{"compound": "Al2PAs", "space_group": "P3m1, #156", "system": "biaxial ε∥ = +1.2%, (0001) plane", "method": "r²SCAN", "V/N [Å³/atom]": 22}
{"compound": "Cd3LiRbO4", "space_group": "Cm, #8", "method": "HSE", "V/N [Å³/atom]": 16}
{"compound": "Cd2Mg2S3Se", "space_group": "Cm, #8", "method": "GGA-PBEsol", "V/N [Å³/atom]": 24}
{"compound": "AlKCs2Cl6", "space_group": "Fm-3m, #225", "method": "LDA", "V/N [Å³/atom]": 27}
{"compound": "Cd4Se3Te", "space_group": "R-3m, #166", "method": "r²SCAN", "V/N [Å³/atom]": 24}
{"compound": "TiRuW2N4", "space_group": "Amm2", "method": "PET-OMAD-S (machine-learned potential)", "V/N [Å³/atom]": 10}
{"compound": "cobaltite (cobalt sulfarsenide)", "method": "LDA", "V/N [Å³/atom]": 14, "observed": "volume 14.51 Å³/atom (diffraction)"}
{"compound": "TiSi5C6", "space_group": "P3m1", "method": "r²SCAN", "V/N [Å³/atom]": 11}